PdSe (P42/mmc), at 6 GPa; HSE06 (remark: doubtful); computed band gap Eg 0.31 eV; vs observed: PdSe (B34, P42/m): band gap 0.2 eV (polycrystal, thermal gap, n-type)
In3Al2NSb4 (R3m, #160); MS0; computed band gap Eg 0.00 eV
Ag2O3 (Fdd2, #43), -2% biaxial strain in the (100) plane; r2SCAN0; computed band gap Eg 2.86 eV
ZrPtSn (P-62m); HSE06; computed band gap Eg 0.00 eV
Ta3Pd2Zn (P4mm, #99), on the lattice of Zr3Pd2Zn; MGGAC; computed band gap Eg 0.00 eV
Sn4GeSi3 (Cm, #8); HSE06; computed band gap Eg 0.84 eV
ZrGeO4 (Cmmm, #65); GW (G₀W₀@r2SCAN); computed band gap Eg 3.28 eV
K2SrIn (P4/mmm, #123); HISS+SOC; computed band gap Eg 0.00 eV
CdB2SiO6 (R-3, #148); PBEsol; computed band gap Eg 4.25 eV
SrPbF6 (R-3, #148); DD-r2SCANH+SOC; computed band gap Eg 9.76 eV
NiB (Cmcm, #63), -3% uniaxial strain along [010]; AM05; computed band gap Eg 0.00 eV; vs observed: unstrained NiB (Cmcm): band gap 0 eV (metallic, no gap)
Cu2ZnSiO4 (I-4, #82); AM05; computed band gap Eg 0.00 eV
rock-salt BaO, +0.5% biaxial strain in the (001) plane; DD-r2SCANH; computed band gap Eg 4.14 eV; vs observed: unstrained BaO (rocksalt, Fm-3m): band gap 4.0 eV
Ta2CrCo (Fm-3m, #225), on the lattice of Ta2CrRu; LDA; computed band gap Eg 0.00 eV
LaSc3InN5 (Imm2, #44), on the lattice of YSc3InN5; MGGAC; computed band gap Eg 0.68 eV
NbMo2Se2Te4 (P3m1), -4.5% biaxial strain in the (0001) plane, other dimensions held; HSE06; computed band gap Eg 0.00 eV
CsLiZnTe2 (I-4m2, #119); HSE06; computed band gap Eg 2.40 eV
Cu4S3O (I-42m, #121), at 2.5 GPa; LDA; computed band gap Eg 0.00 eV
MgCoO2 (P4/mmm, #123); HSE06 (remark: not the ground state; doubtful); computed band gap Eg 1.28 eV
Na2CaSiSe4 (I-42m); HSE06; computed band gap Eg 3.02 eV
TiSi2-type RuAl2, +1.5% uniaxial strain along [010], other dimensions held; HISS; computed band gap Eg 0.75 eV; vs observed: unstrained RuAl2 (Fddd): band gap 0.3 eV (polycrystal, 95% dense, Arrhenius fit of resistivity above 500 K)
HfZrMoGa (P4mm, #99); HSE06; computed band gap Eg 0.00 eV
Ca5Mg (P-6m2, #187); HSEsol+SOC; computed band gap Eg 0.00 eV
NaCl-type AgCl; r2SCAN; computed band gap Eg 1.42 eV; vs observed: band gap 3.2 eV (298 K)
KLaS2 (R-3m, #166), +3% uniaxial strain along [1-100]; HSE06; computed band gap Eg 3.51 eV; vs observed: KLaS2 (R-3m): band gap 3.82 eV (doped, band edge in photoluminescence excitation)
SrSb2SnO6 (R3, #146), at 4 GPa; HSE06; computed band gap Eg 3.79 eV
AgAuAl2O4 (P-3m1, #164), 2 + 2 superlattice; PBEsol; computed band gap Eg 0.48 eV
NaAsS2 (Cc); HSE06; computed band gap Eg 2.34 eV; vs observed: NaAsS2 (P21/c): band gap 2.23 eV
AuSnAs (R3m, #160); r2SCAN0; computed band gap Eg 2.05 eV
W4S5Se3 (P3m1), at 1.5 GPa; SOGGA11; computed band gap Eg 0.79 eV
scheelite-type ZrSiO4, at 5 GPa; HSE06; computed band gap Eg 6.03 eV; vs observed: ZrSiO4 (I41/amd) at ambient pressure: band gap 7.1 eV (estimate from synchrotron-excited luminescence spectra)
Ga5AlP4Sb2 (Pmm2), +1.5% biaxial strain in the (001) plane; LDA; computed band gap Eg 0.26 eV